How well do first-principles methods describe Cs(C2HO4)(C2H2O4)·2H2O (P-1)?

Volume
- calculated, r2SCAN+rVV10: 10.4 Å³/atom
- measured: 11.18 Å³/atom (diffraction)